First-principles data

[v2-sregTM] Fe2Ru9Cu [P4/mmm], biaxially strained by +1.5% in the (001) plane, cell otherwise fixed: calculated band gap = 0.00 eV
[hybrid DFT (HSE06)] NaAgIn2Se4 [Ama2]: calculated band gap = 0.45 eV
[WC] Sr2CaB6O12 [R-3]: calculated band gap = 5.08 eV
[HISS] Ba4Sn2Sb5 [P2/m]: calculated band gap = 0.00 eV
[DFT (r2SCAN)] PbZnSSe [Cm]: calculated band gap = 1.31 eV
[GW (G0W0 from r2SCAN)] carbon diselenide [Pa-3]: calculated band gap = 5.18 eV
[SCAN] Zr3TiSe [Pm-3m]: calculated band gap = 0.00 eV
[hybrid DFT (HSE06)] AgPtB [P-3m1], ε_[11-20] = -3%, uniaxial: calculated band gap = 0.00 eV
[hybrid DFT (HSE06)] ordered MgS0.25Te0.75 [P3m1]: calculated band gap = 2.70 eV
[WC] TlBiSTe [R3m], lattice fixed to that of KBiSTe: calculated band gap = 0.46 eV
[PBEsol+DMFT] Mn4HgO5 [I4/m], on the lattice of Cd4HgO5: calculated band gap = 0.00 eV
[DFT-PBEsol] Ag8Si [I4/mmm]: calculated band gap = 0.00 eV
[N12-SX] Pt7Cu [Fm-3m]: calculated band gap = 0.00 eV
[PBEsol+SOC] URhIn [P-62m], (0001) biaxial strain, ε = +1%: calculated band gap = 0.00 eV
[DFT-PBEsol] silver copper sulfide [Cmcm], biaxially strained by -3% in the (001) plane, cell otherwise fixed: calculated band gap = 0.00 eV; vs observed: unstrained AgCuS (room-temperature orthorhombic (beta), Cmc21): band gap = 0.9 eV (optical diffuse reflectance)
[hybrid DFT (HSE06)] BaAg2SiS3Se [P1]: calculated band gap = 1.82 eV
[DFT (r2SCAN)] CaPdZnGa2 [I-4m2], under 2.5 GPa: calculated band gap = 0.00 eV
[HSE06+D3] C24H16S2 [P21/c], under 1.5 GPa: calculated band gap = 2.35 eV
[RS-DDH] C6H6BIO2 [P-1]: calculated band gap = 5.82 eV
[HSEsol] ordered Cs0.5Li0.5In2Bi [P3m1]: calculated band gap = 0.00 eV
[hybrid DFT (HSE06)] ordered Sn0.5Ge0.5In2Se4 [R3m]: calculated band gap = 0.00 eV
[HSE12s] Nb3Cr3C2N4 [P3m1]: calculated band gap = 0.00 eV
[BEEF-vdW] Zr6B3N2 [C2/m]: calculated band gap = 0.00 eV
[HSE06+D3(BJ)] Ga3BN2Sb2 [Pm]: calculated band gap = 0.00 eV
[HSE06+D3(BJ)] C2H8N4O3 [P21/c], under 2 GPa: calculated band gap = 6.89 eV
[hybrid DFT (HSE06)] UFeS3 [Cmcm] (remark: doubtful: it relaxed to a cell whose proportions differ from the given one's by over 8%): calculated band gap = 1.54 eV
[DFT (r2SCAN)] ordered HfS0.5Se0.5Te [Pmm2], under 2 GPa: calculated band gap = 0.00 eV
[DFT (r2SCAN)] YbLa2O4I [P4/mmm] (remark: 4f levels left out): calculated band gap = 3.14 eV
[r2SCAN+D4] kawazulite (Bi2Te2Se), ε_[1-100] = +0.75%, uniaxial: calculated band gap = 0.46 eV; vs observed: unstrained Bi2Te2Se (R-3m): band gap = 0.3 eV
[PBEsol+DMFT] Mn2Co21B6 [Fm-3m]: calculated band gap = 0.00 eV
[BEEF-vdW] tin telluride [Pnma], ε_[010] = -0.5%, uniaxial: calculated band gap = 0.49 eV; vs observed: unstrained SnTe (rock-salt, Fm-3m): band gap = 0.3 eV (0 K, direct)
[PBEsol+DMFT] CoNiCu6 [Cmmm]: calculated band gap = 0.00 eV